compound, symmetry, case, theory, remark, result, measured
Rb2CuRhI6, "Fm-3m, #225", -, HSE06, -, computed energy band gap 0.3 eV, -
Sc6Be16Si7, "P-6, #174", -, r2SCAN, -, crystallographic density Dx 2.75 g/cc; decomposition energy (negative if stable) 59 meV per atom; E_coh per atom 4.41 eV atom⁻¹; DOS at the Fermi level 0.31 per eV per atom, -
PtGa2MoO6, Cmmm, -, HSE06, -, computed energy band gap 0.6 eV, -
ThI3F, "Cmc21, #36", -, r2SCAN+rVV10, -, crystallographic density Dx 5.83 g/cc; E_coh per atom 4.41 eV atom⁻¹, -
Pt5Ga3, Cmmm, -, r2SCAN, -, total magnetic moment per atom 0.0 μ_B/atom, -
BaAg2GeS4, "I-42m, #121", -, r2SCAN, -, average volume per atom 24 A^3/atom, volume = 23.36 Å³/atom (diffraction)
Cs2LiRhI6, "Fm-3m, #225", -, r2SCAN, -, crystallographic density Dx 4.95 g/cc; decomposition energy (negative if stable) 63 meV per atom; E_coh per atom 2.67 eV atom⁻¹, -
FeVO4, P2/c, -, PBE, -, average volume per atom 11 A^3/atom, FeVO4 (Cmcm): volume = 11.86 Å³/atom (diffraction)
Bi4FeSe4, "P-3m1, #164", -, r2SCAN, -, maximum atomic magnetic moment μ_max 3.44 Bohr magnetons; spontaneous magnetization 0.00 T; abs(P(EF)) 0.0 %; energy of the lowest non-ferromagnetic order relative to the ferromagnetic state -111.2 meV per magnetic atom, -
MnSO4·H2O, C2/c, -, r2SCAN+U+rVV10, -, computed energy band gap 4.5 eV, -
(POCl3)(Cl2), "Pc, #7", "gap: HSE06, wavelength: 589, thickness: 500", "an independent-particle absorption spectrum (r2SCAN+D4, shifted to HSE06's gap)", -, computed absorption onset offset E_onset − Eg 0.04 eV; difference in optical absorption threshold between polarizations 0.04 eV; linear absorption coefficient at a wavelength of 589 nm 0.00 per μm; theoretical maximum solar cell efficiency for a film 500 nm thick 0.0 %; optical constant n at 589 nm 1.68; Δn(589 nm) 0.162, -
double perovskite Sr2FeSbO6, "P21/c, #14", -, r2SCAN+U, -, decomposition energy (negative if stable) -41 meV per atom, -
KMnMoF6, "Pmmm, #47", -, r2SCAN+U, -, average volume per atom 16 A^3/atom, -
ordered Ba1.5Sr0.5Fe2O5, "C2, #5", -, r2SCAN, -, average volume per atom 16 A^3/atom, -
AgBi2O2Cl3, I4/mmm, -, r2SCAN+rVV10, -, formation energy -1.3 eV atom⁻¹, -
Lu3Pt2CuIn3, "P-62m, #189", -, r2SCAN, -, formation energy -0.9 eV atom⁻¹, -
Dy2SiTe, "Pm, #6", -, PBEsol, 4f moments left out, total magnetic moment per atom 0.0 μ_B/atom, -
KFeF4, "P-6m2, #187", -, r2SCAN+U, -, crystallographic density Dx 2.08 g/cc; decomposition energy (negative if stable) 85 meV per atom, -
Be2BC, "R-3m, #166", -, r2SCAN+rVV10, -, formation energy 0.0 eV atom⁻¹, -
Sr2CaCd, "P4mm, #99", -, r2SCAN, -, average volume per atom 41 A^3/atom, -
Hf8Fe11Co4Zn, "C2/m, #12", -, r2SCAN, -, maximum atomic magnetic moment μ_max 2.51 Bohr magnetons; spontaneous magnetization 0.84 T; abs(P(EF)) 6 %; energy of the lowest non-ferromagnetic order relative to the ferromagnetic state 134 meV per magnetic atom, -
HfWBe4C4, "P63/mmc, #194", -, r2SCAN, -, crystallographic density Dx 8.64 g/cc; decomposition energy (negative if stable) 64 meV per atom; E_coh per atom 6.36 eV atom⁻¹; DOS at the Fermi level 0.06 per eV per atom, -
NaFeSe2, Pmc21, -, r2SCAN, -, average volume per atom 27 A^3/atom, -
TiCl3, "P6322, #182", -, PBE, -, crystallographic density Dx 2.85 g/cc; decomposition energy (negative if stable) 122 meV per atom; E_coh per atom 3.94 eV atom⁻¹; DOS at the Fermi level 0.57 per eV per atom, TiCl3 (hexagonal): density = 2.64 g/cm³ (298 K); TiCl3 (phase not stated): cohesive energy = 3.93 eV per atom (heats of formation)
Ni2O2F, "P-1, #2", -, r2SCAN, -, formation energy -1.4 eV atom⁻¹, -
Tl7Mn2F11, "Pmm2, #25", -, r2SCAN+U, -, computed Eg (direct) 2.32 eV, -
CsBiFe2O5, "P2/c, #13", -, r2SCAN+U, -, total magnetic moment per atom 0.0 μ_B/atom, -
Li2Cu2O3, C2/c, -, r2SCAN, -, average volume per atom 9 A^3/atom, -
post-perovskite CaRuO3, -, -, r2SCAN, -, average volume per atom 11 A^3/atom, CaRuO3 (Pnma): volume = 11.29 Å³/atom (diffraction)
Mn6OsIr6, I4/mmm, -, r2SCAN, -, average volume per atom 14 A^3/atom, -
TlSb2AsTe2, "P-3m1, #164", -, r2SCAN+rVV10, -, formation energy -0.1 eV atom⁻¹, -
YbBi2O4I, "P4/mmm, #123", -, r2SCAN, -, crystallographic density Dx 8.90 g/cc; decomposition energy (negative if stable) -45 meV per atom; E_coh per atom 4.35 eV atom⁻¹, -